{"compound": "WCrSb₂Cl₂", "space_group": "P6̄m2, no. 187", "method": "LDA (VWN)", "net spin moment [μ_B/atom]": 0.67}
{"compound": "CrSi", "space_group": "Pm-3m", "method": "GGA-PBE", "net spin moment [μ_B/atom]": 0.66}
{"compound": "CaVS₃", "space_group": "P4mm, no. 99", "system": "spins antiparallel between neighbouring (001) planes", "method": "LDA", "net spin moment [μ_B/atom]": 0.00}
{"compound": "Hf₂VS₆", "space_group": "C2/m, no. 12", "method": "LDA", "net spin moment [μ_B/atom]": 0.11}
{"compound": "FePtSb", "space_group": "P6̄2m, no. 189", "method": "GGA-PBEsol", "net spin moment [μ_B/atom]": 0.89}
{"compound": "CoZn5O6", "space_group": "P3m1", "system": "+2% biaxial strain in the (0001) plane", "method": "GGA-PBEsol", "net spin moment [μ_B/atom]": 0.25}
{"compound": "Mn₆ZnSnC₂", "space_group": "P4/mmm, no. 123", "system": "uniaxial strain ε = +3.6% along [100]", "method": "PW91", "net spin moment [μ_B/atom]": 0.85, "experimental value": "unstrained MnSn0.166667Zn0.166667C0.333333 (alloy, Pm-3m): saturation moment per atom = 0.192 μB (1.8 K, isothermal magnetization M(H))"}
{"compound": "LaCrGe2", "space_group": "Cmcm", "method": "WC", "net spin moment [μ_B/atom]": 0.86}
{"compound": "Ce₂AsO₂", "space_group": "I4/mmm, no. 139", "method": "SCAN", "net spin moment [μ_B/atom]": 0.20}
{"compound": "FeCoPdNi", "space_group": "Pmmm", "system": "+1.5% uniaxial strain along [010]", "method": "r²SCAN", "net spin moment [μ_B/atom]": 1.45, "experimental value": "unstrained FeCoPdNi (alloy, Fm-3m): saturation moment per atom = 1.453 μB (50 K, isothermal magnetization)"}
{"compound": "K2Co2Zn4O7", "space_group": "Pnnm", "method": "PBE+U", "net spin moment [μ_B/atom]": 0.00}
{"compound": "Ru₇Pt", "space_group": "Im3̄m, no. 229", "method": "GGA-PBEsol", "net spin moment [μ_B/atom]": 0.42}
{"compound": "L12 Ni3Pt", "space_group": "Pm-3m", "method": "LAK", "net spin moment [μ_B/atom]": 0.77, "experimental value": "saturation moment per atom = 0.38 μB (Cu3Au type (L1_2), ordered, annealed, ordered; extrapolated to 0 K)"}
{"compound": "BaMnPd₂", "space_group": "P4/mmm, no. 123", "method": "GGA-PBE", "net spin moment [μ_B/atom]": 1.12}
{"compound": "cubic perovskite lanthanum orthoferrite", "system": "P = 2.5 GPa", "method": "GGA-PBE", "remark": "doubtful", "net spin moment [μ_B/atom]": 0.60, "experimental value": "LaFeO3 (orthorhombic perovskite, Pnma) at ambient pressure: saturation moment per atom = 0.0088 μB (single crystal, in a saturating field, weak ferromagnetic moment of canted antiferromagnet)"}
{"compound": "Zr2WVO8", "space_group": "Cmmm", "system": "-1.5% biaxial strain in the (001) plane, other dimensions held", "method": "HSE", "net spin moment [μ_B/atom]": 0.25}